DFT results

CdB2PbO6 (R-3), +2.4% biaxial strain in the (10-10) plane by HSE => calculated Eg^dir 3.165 eV
LiO (C2/m), at 1.5 GPa by DD-r2SCANH => calculated Eg^dir 7.363 eV [measured: LiO (P63/mmc) at ambient pressure: optical gap 3.0 eV (powder, 295 K, UV/Vis diffuse reflectance)]